First-principles data

Crystal, Space group, System, measured, Functional, Remark, Result
ScVSi, P4/nmm, -, -, PBEsol+SOC, "doubtful: the run may have ended in a false, metastable or unconverged electronic or spin state", largest spin moment on one atom 0.000 μB
CeIrPt, Imma, -, -, SevenNet-l3i5 (machine-learned potential), without LO-TO splitting, highest zone-center phonon 205 cm⁻¹
Si2CGe, Pmm2, -2.25% uniaxial strain along [010], -, PBEsol, -, volume 15.3 Å³ per atom
CsNa2RhCl6, #148, at p = 6 GPa, -, PBEsol, without LO-TO splitting, highest zone-center phonon 355 cm⁻¹
GaAlS2Se, #8, -1.2% [010] uniaxial strain, -, PET-OMAD-S (machine-learned potential), -, "energy relative to the unstrained cell 0.843 meV/atom; uniaxial stress, positive in tension -1.050 GPa"
Hf3NbCN3, #156, -, -, PBEsol, -, bulk modulus 279 GPa
BaNi2Cu3, #191, -, -, HSE06, -, formation energy 0.07 eV per atom
SiP, #166, -1% (0001) biaxial strain, unstrained SiP (Cmc21): band gap = 1.71 eV, HSE06+D3(BJ), -, calculated band gap 1.08 eV
CaNi2P2, #139, -, -, PBEsol, without LO-TO splitting, highest zone-center phonon 379 cm⁻¹
MgAg2SiSe4, #121, -, -, BEEF-vdW, -, hole mass (harmonic mean over directions) 0.855 m_e; highest zone-centre vibration of the computed cell 392.3 cm⁻¹
Na2YAgBr6, #146, -, -, MACE-MPA-0 (machine-learned potential), -, formation energy -1.61 eV per atom
RbPBr6, C2/m, -, -, HSE06, -, calculated smallest direct gap 1.720 eV